Calculated properties

| Compound | Symmetry | Case | Functional | Remark | Result | observed |
|---|---|---|---|---|---|---|
| ZnMg5O6 | Amm2, #38 | - | B3LYP | - | calculated maximum gap around the Fermi energy 4.312 eV; calculated HOMO-LUMO gap 4.312 eV | - |
| Al2GaP3(11-20) surface | P3m1, #156 | 5.8 Å thick | PBE0@PBE | - | ionisation energy 6.41 eV | - |
| Al2Sc4YN7 | Cm, #8 | neutral scandium vacancy (site 4 of 4), 42-atom supercell | RPBE | doubtful: the moment doesn't fit the electron count, so bands are partly filled on this k-mesh | total spin moment per cell 0.882 μB; largest atomic spin magnetic moment 0.093 μB | - |
| WZrHf2C4(010) surface | C2/m, #12 | 8.0 Å thick | r2SCAN meta-GGA | - | work function Φ 3.36 eV | - |
| Mg5Se2Te3(100) surface | C2/m, #12 | 13.7 Å thick | rSCAN | - | electron affinity χ 3.78 eV | - |
| SnGeSi2O8 | Pm, #6 | bismuth-for-tin substitution, 1 in every 4 substituted | DFT (PBEsol) | - | substitutional energy 3.86 eV | - |
| TiCo5 | R32 | - | DFT (PBE) | doubtful | ⟨ρλ⟩ (orientational average) 11.22 10⁻¹⁶ Ω m²; basal-plane ρλ 10.85 10⁻¹⁶ Ω m²; ρ × λ parallel to the c axis 12.06 10⁻¹⁶ Ω m²; enthalpy of mixing ΔH_mix with respect to pure P63/mmc titanium and P63/mmc cobalt -113.9 meV per atom | - |
| ZnCd3Se2Te2 | Cmm2, #35 | - | PBE+D4 | - | calculated E_gap 0.50 eV | - |
| GaSc2Y3N6 | P3m1, #156 | neutral yttrium vacancy (site 3 of 3), 36-atom supercell | DFT (PBE) | doubtful: the moment doesn't fit the electron count, so bands are partly filled on this k-mesh | total spin moment per cell 1.721 μB; largest atomic spin magnetic moment 0.195 μB | - |
| RbAsF6 | R-3, #148 | neutral fluorine vacancy, 24 atoms per supercell, pure elements as reference | r2SCAN meta-GGA | - | defect formation energy 4.27 eV | - |
| Ni2GeSi | Pmn21 | - | DFT (PBE) | - | bulk elastic modulus 148 GPa | - |
| Bi4Se3S2Te | Cm, #8 | - | PET-OMat-S+D3(BJ) (machine-learned potential) | - | G_VRH 18.21 GPa; Hill Young's modulus E_H 46.46 GPa; maximum phonon frequency at Γ (simulation cell) 229.6 1/cm; mixing enthalpy with respect to C2/m Bi4Se5Te and C2/m Bi4S5Te 1.606 meV per atom | - |
| Cd3SeTe2 | P63mc, #186 | neutral cadmium vacancy (next to 4 Te), 36-atom supercell | DFT (PBE) | - | average nearest-neighbor outward relaxation at the defect site -0.278 Å; maximum change in position of a host atom 0.289 Å | - |
| epsilon-InAu3(100) surface | - | 9.4 Å thick | DFT (PBEsol) | - | DOS within ~0.2 eV of E_F 0.372 states/eV per atom | - |
| InTe | - | sheet | DFT (PBE) | - | ionisation energy 5.41 eV | - |
| corundum-type In2O3 | R-3c | - | PBE+rVV10L | - | calculated E_gap 0.95 eV | optical gap 3.7 eV (corundum (α)) |
| Al2TeSe | R3m, #160 | - | HSE06 hybrid DFT | - | calculated direct gap E_g,dir 2.032 eV | - |
| Fe2CaP2 | I4/mmm, #139 | - | r2SCAN meta-GGA | - | calculated E_gap 0.00 eV | - |
| ZrSnS4 | P2/m | - | PBE+D3(BJ) | - | volume 22.3 Å³ per atom | - |
| Sb4As3Br3 | C2/m, #12 | sheet, 2 monolayers | optB86b-vdW | - | work function Φ 5.03 eV | - |
| ScKBr4(010) surface | Cmmm, #65 | 15.9 Å thick | DFT (PBEsol) | - | surface energy 0.06 J m⁻² | - |
| Ti3Se4Te2 | P-3m1, #164 | antimony-for-tellurium substitution, 1 in every 8 substituted | DFT (PBEsol) | - | DOS within ~0.4 eV of E_F 0.432 states/eV per atom | - |
| orthorhombic NiGe | Pnma | (010) surface, 3.5 Å film | vdW-DF-cx | - | work function Φ 4.86 eV | - |
| Ga2TeSe | P3m1, #156 | sheet, 3 monolayers | DFT-LDA | - | calculated direct gap E_g,dir 0.686 eV | GaTe0.5Se0.5 (alloy, monoclinic, C2/m): band gap 1.8 eV (nanostructure, photoluminescence) |